With PBE+U, we obtain for orthorhombic CsNiSnF$_{7}$ (Cmcm, No. 63) a highest spin moment of any atom of 1.850 Bohr magnetons.
With r²SCAN, we obtain for rhombohedral CuZnFe$_{4}$O$_{8}$ (R3m, No. 160) a highest spin moment of any atom of 4.070 Bohr magnetons.
Calculations on cubic GaMn (Pm$\bar{3}$m, No. 221) with RPBE (remark: not the ground state) yield a highest spin moment of any atom of 3.450 Bohr magnetons.
With GGA-PBEsol, we obtain for monoclinic Li$_{2}$MnO$_{3}$ (C2/m, No. 12) (remark: not the ground state) a highest spin moment of any atom of 2.489 Bohr magnetons. In the lab, Li2MnO3 (monoclinic layered honeycomb, C2/m) shows an ordered moment of 2.29 μB (single crystal, for Mn, 10 K, single-crystal neutron diffraction).
Calculations on orthorhombic Mn$_{2}$ZnS$_{3}$ (Immm, No. 71) (uniaxial strain ε = +1.5% along [001]) with HSEsol (remark: not the ground state) yield a highest spin moment of any atom of 4.360 Bohr magnetons.
With GGA-PBEsol, we obtain for cubic perovskite lanthanum chromite (constrained to the LaVO$_{3}$ lattice) a highest spin moment of any atom of 2.198 Bohr magnetons. Experiment gives unstrained LaCrO3 (Pnma) an ordered moment of 2.45 μB (for Cr, 4.2 K).
Calculations on monoclinic KCrP$_{2}$S$_{7}$ (C2, No. 5) with r²SCAN yield a highest spin moment of any atom of 2.720 Bohr magnetons.
Calculations on orthorhombic KFeCl$_{3}$ (Pnma, No. 62) (+1.5% biaxial strain in (010), no Poisson relaxation) with GGA-PBEsol yield a highest spin moment of any atom of 3.412 Bohr magnetons, an E$_{strain}$ of 0.980 meV/atom and an average in-plane stress (σ$_{xx}$ + σ$_{yy}$)/2 (tensile > 0) of 0.808 GPa. Experimentally, unstrained KFeCl3 (Pnma) has an ordered moment of 4.1 μB (for Fe, 4.2 K, neutron diffraction).
With GGA-PBE, we obtain for lithiophilite (lithium manganese phosphate) a highest spin moment of any atom of 4.527 Bohr magnetons. When LiMnPO4 (Pnma) is measured, the ordered moment is 4.29 μB (for Mn).
Calculations on Rb2KCrF6 (Fm-3m) with r²SCAN yield a highest spin moment of any atom of 2.870 Bohr magnetons.
With HSEsol, we obtain for monoclinic CrTiCN (Pm, No. 6) a highest spin moment of any atom of 2.662 Bohr magnetons.
Calculations on BaMnF4 (Cmc21) (on the lattice of BaCuF4) with GGA-PBE yield a highest spin moment of any atom of 4.549 Bohr magnetons. Experimentally, unstrained BaMnF4 (Cmc21) has an ordered moment of 4.8 μB (for Mn, neutron diffraction).
Calculations on monoclinic Li$_{2}$SnV$_{3}$O$_{8}$ (Cc, No. 9) with r²SCAN yield a highest spin moment of any atom of 1.720 Bohr magnetons.
Calculations on titanite-type MnSi$_{2}$O$_{5}$ (AFM stacking of FM (001) layers) with r²SCAN yield a highest spin moment of any atom of 4.100 Bohr magnetons.
Calculations on rhombohedral silver chromium disulfide (R3m, No. 160) (uniaxial strain ε = +1% along [0001]) with PBE+U yield a highest spin moment of any atom of 3.127 Bohr magnetons. Experiment gives AgCrS2 (R3m) an ordered moment of 2.66 μB (for Cr, at 1.5 K, by neutron diffraction, on a powder).
With r²SCAN, we obtain for hexagonal RbMg$_{3}$NiF$_{9}$ (P$\bar{6}$c2, No. 188) a highest spin moment of any atom of 1.780 Bohr magnetons.
Calculations on monoclinic cuprous chromite (C2/m, No. 12) (20 GPa) with GGA-PBEsol yield a highest spin moment of any atom of 2.386 Bohr magnetons. Measurements on CuCrO2 (R-3m) at ambient pressure find an ordered moment of 2.8 μB (single crystal, for Cr, 5 K, neutron diffraction).
With PBE+U, we obtain for monoclinic RbAg$_{7}$Co$_{2}$O$_{6}$ (C2/m, No. 12) a highest spin moment of any atom of 2.550 Bohr magnetons.
With DFT-LDA, we obtain for trigonal Lu$_{2}$MnGeTe$_{5}$ (P3m1, No. 156) a highest spin moment of any atom of 4.038 Bohr magnetons.
Calculations on monoclinic Li$_{2}$VCrO$_{4}$ (C2/m, No. 12) with DFT-LDA yield a highest spin moment of any atom of 2.128 Bohr magnetons.
Calculations on triclinic Re$_{2}$O$_{4}$Cl$_{5}$ (P1, No. 1) (biaxial ε$_{∥}$ = -0.75%, (001) plane) with r2SCAN+rVV10 yield a highest spin moment of any atom of 0.781 Bohr magnetons, an E$_{strain}$ of 0.374 meV/atom and an average in-plane stress (σ$_{xx}$ + σ$_{yy}$)/2 (tensile > 0) of -0.186 GPa.
Calculations on cubic Mg$_{4}$MoN$_{4}$ (P$\bar{4}$3m, No. 215) with r²SCAN (remark: doubtful) yield a highest spin moment of any atom of 1.545 Bohr magnetons.
Calculations on Gd2FeGa8 (P4/mmm) with PBE+U yield a highest spin moment of any atom of 6.920 Bohr magnetons.
Calculations on Fe4O3F5 (Amm2) (-0.75% uniaxial strain along [010]) with GGA-PBE yield a highest spin moment of any atom of 3.537 Bohr magnetons, an E$_{strain}$ of 0.430 meV/atom and a uniaxial stress (tension positive) of -1.229 GPa.